DD-RSH-CAM predicts that CsSr2BiO5 (Immm) (on the lattice of RbSr2BiO5) has a calculated band-gap energy of 4.23 eV.

HSE06 gives fergusonite YNbO₄ (C2/c, monoclinic) (-1.5% (010) biaxial strain) a calculated band-gap energy of 5.26 eV. Experiment gives unstrained YNbO4 (C2/c) a band gap of 4.1 eV (powder, absorption edge and luminescence excitation).

RS-DDH predicts that AcInOSe₂ (P4/nmm, tetragonal) has a calculated band-gap energy of 2.01 eV.

r2SCAN+D3(BJ) predicts that hexagonal HgO (+2% axial strain in the [11-20] direction) (remark: doubtful: two programs disagree under rev-vdW-DF2) has a calculated band-gap energy of 1.42 eV. In experiments on unstrained HgO (Pnma), the band gap is 1.9 eV (powder).

HSE06+D3(BJ) predicts that C₁₀Br₈ (P2₁/c, monoclinic) has a calculated band-gap energy of 2.75 eV.

AM05 predicts that chalcopyrite CdSnAs₂ (+3% (001) biaxial strain) has a calculated band-gap energy of 0.00 eV. Experiment gives unstrained CdSnAs2 (chalcopyrite, I-42d) a band gap of 0.26 eV.

HSE06 predicts that Mg₆TiS₈ (magnesium titanium sulfide) (Fm-3m, cubic) has a calculated band-gap energy of 2.27 eV.

HSE06 predicts that K₂PbCd₂Te₄ (potassium lead cadmium telluride) (C2/m, monoclinic) (+2% axial strain in the [100] direction) has a calculated band-gap energy of 1.69 eV.

PBEsol gives CoAg₂Sb₈ (cobalt silver antimonide) (P-1, triclinic) (at the lattice parameters of CoNi₂Sb₈) a calculated band-gap energy of 0.00 eV.

PBEsol gives Al₄B₂N₂As₃P (P1, triclinic) (remark: doubtful: the gap is so narrow that the bands may be crossed or inverted) a calculated band-gap energy of 0.05 eV.

HSE06 gives CGe₁₃Si₂ (P3m1, trigonal) (+1% (0001) biaxial strain) a calculated band-gap energy of 0.00 eV.

HSE06 gives Cs₂HAuI₆ (I4/mmm, tetragonal) a calculated band-gap energy of 1.70 eV.

r2SCAN predicts that GdAgOS (P4/nmm, tetragonal) has a calculated band-gap energy of 1.55 eV.

HSE06 gives BaLaPd2P2 (P-3m1) a calculated band-gap energy of 0.00 eV.

HSE12s predicts that TiVCSi (P-3m1, trigonal) (-1.6% axial strain in the [0001] direction) has a calculated band-gap energy of 0.00 eV.

AM05 predicts that 3C-SiC (F-43m) has a calculated band-gap energy of 1.23 eV. When it is measured, the band gap is 2.3 eV (β (cubic, 3C)).

r2SCAN0 predicts that ordered MgSe₀.₁₂₅Te₀.₈₇₅ (Pmm2, orthorhombic) has a calculated band-gap energy of 4.03 eV.

rev-vdW-DF2 gives Hf₂SnS₄Se₂ (P3m1, trigonal) a calculated band-gap energy of 0.46 eV.

HSE06 predicts that AgCuZnGeTe₄ (I-4, tetragonal) (remark: doubtful) has a calculated band-gap energy of 0.36 eV.

WC gives Hf₂ZrTiSi₄ (hafnium zirconium titanium silicide) (Pm, monoclinic) a calculated band-gap energy of 0.00 eV.

GW (G₀W₀@r2SCAN) gives ordered PbS₀.₂₅Te₀.₇₅ (R-3m, rhombohedral) (-1.5% (0001) biaxial strain) a calculated band-gap energy of 0.66 eV.

PBEsol predicts that KYFeCl6 (P312) has a calculated band-gap energy of 0.00 eV.

GW (G₀W₀@HSE06) gives the K-Li-La-Bi compound KLi₂LaBi₂ (P-3m1, trigonal) a calculated band-gap energy of 1.17 eV.

LDA (VWN) gives the Pu-Tl compound PuTl₃ (Pm-3m, cubic) a calculated band-gap energy of 0.00 eV.